- SnO2 in Pbcn, on the lattice of TiO2: rigid-ion Morse (force field) lowest q = 0 optical phonon frequency ν_opt (minus sign if imaginary) 166.9 cm-1
- GeBi2Te4, sheet, +2% uniaxial strain along a shortest lattice vector: DFT (PBEsol) m_h* (harmonic average over directions) 0.713 m₀, energy difference ΔE with respect to the unstrained lattice 2.062 meV/atom, σ_2D (uniaxial, tensile positive) 1.574 N/m
- SrAgAs in #194, -2.4% uniaxial strain along [1-100]: MACE-MPA-0 (machine-learned potential) lowest q = 0 optical phonon frequency ν_opt (minus sign if imaginary) 59.24 cm-1
- SnO (tin monoxide), isolated sheet, +1% biaxial strain in its plane: DFT (PBEsol) lowest q = 0 optical phonon frequency ν_opt (minus sign if imaginary) 107.5 cm-1
- NbMoS2Se2 in #8: GFN1-xTB (tight binding) V/N 17.1 Å³/atom
- K3FeF6 in #225: DFT (PBEsol) net spin moment 0.50 μB/atom
- WMoN2 in #44: DFT (PBEsol) a-axis length 2.832 angstrom, b lattice parameter 11.38 angstrom, c-axis lattice parameter 4.907 angstrom, mass density 12.93 g/cm3, mean nearest-neighbour distance 2.163 angstrom, minimum first-shell coordination distance d_min of N 2.159 angstrom
- GeSi3 in #156: DFT-LDA (remark: doubtful: the gap is so narrow that the bands may be inverted) electron effective mass 0.27 m₀
- theta-alumina, +1% biaxial strain in the (001) plane: HSE06@PBE theoretical E_g 6.37 eV [experimental value: unstrained Al2O3 (θ, C2/m): band gap = 7.4 eV]
- Zr2WVO8 in Cmmm, -1.5% biaxial strain in the (001) plane, other dimensions held: DFT (r2SCAN) net spin moment 0.25 μB/atom
- SnSrTi2O6 in #123: LDA+U theoretical direct gap E_g,dir 1.942 eV
- Sr2NbTiO6 in #123, +3% biaxial strain in the (110) plane: PET-OMAD-S (machine-learned potential) energy difference ΔE with respect to the unstrained lattice 21.54 meV/atom, direction-averaged in-plane stress σ_ip (positive for tension) 8.836 GPa
- AgCu2Co in #187: EAM (force field) Voigt–Reuss–Hill shear modulus 30.89 GPa, Young's modulus (Voigt–Reuss–Hill average) 85.41 GPa, single-crystal elastic constant C11 165.8 GPa, single-crystal elastic constant C12 112.1 GPa, single-crystal elastic constant C13 84.77 GPa, single-crystal elastic constant C33 194.4 GPa
- H2FeO2, sheet: DFT (r2SCAN) a-axis length 3.229 angstrom, vertical distance between the top and bottom atoms 3.969 angstrom, minimum first-shell coordination distance d_min of Fe 2.127 angstrom, first-shell Fe bond distance (max.) 2.127 angstrom
- In2SeS, isolated sheet: DFT (PBEsol) average in-plane Young's modulus of the sheet 54.27 N/m
- alpha-lithium aluminate, -1.5% uniaxial strain along [0001], other dimensions held: DFT (r2SCAN) energy difference ΔE with respect to the unstrained lattice 1.563 meV/atom, axial stress under uniaxial loading (tensile positive) -4.230 GPa
- ScCdInO4 in R3m, -1% biaxial strain in the (11-20) plane: DFT (PBEsol) a-axis length 3.477 angstrom, c-axis lattice parameter 27.06 angstrom, mass density 5.846 g/cm3, mean nearest-neighbour distance 2.102 angstrom, minimum first-shell coordination distance d_min of O 2.039 angstrom, first-shell O bond distance (max.) 2.274 angstrom
- Cu2NF in P-4m2, +3.6% uniaxial strain along [110]: DFT-LDA mean density of states in a window of roughly ±0.2 eV centred on E_F 0.331 states/eV per atom, Fermi velocity averaged over the Fermi surface 3.480 10⁵ m/s
- Cs2PdI6 in #139: r2SCAN+rVV10 theoretical E_g 0.47 eV
- Ta2NbSi6 in C222, +2.4% biaxial strain in the (001) plane, other dimensions held: DFT (PBE) mean density of states in a window of roughly ±0.2 eV centred on E_F 0.363 states/eV per atom, energy difference ΔE with respect to the unstrained lattice 21.04 meV/atom, direction-averaged in-plane stress σ_ip (positive for tension) 9.113 GPa
- Ta3NbCo8 in R3m: r2SCAN+rVV10 (remark: doubtful: it includes the strain energy of another functional's geometry) formation enthalpy -0.11 eV per atom
- Cs2PtC2 in #164, +3% uniaxial strain along [0001]: DFT (PBEsol) (remark: without LO-TO splitting) maximum zone-center phonon frequency (no LO-TO splitting) 1723 cm-1 [experimental value: unstrained Cs2PtC2 (P-3m1): highest zone-centre phonon = 1835 cm⁻¹ (powder, Raman)]
- alpha-strontium disilicide: DFT (PBEsol) a-axis length 6.496 angstrom, mass density 3.484 g/cm3, mean nearest-neighbour distance 2.664 angstrom [experimental value: a = 6.534 Å (polycrystal, powder X-ray diffraction), density = 3.35 g/cm³ (cubic)]
- beta-tin monosulfide: DFT-LDA theoretical E_g 0.00 eV [experimental value: SnS (alpha-SnS, orthorhombic Pnma): band gap = 1.05 eV]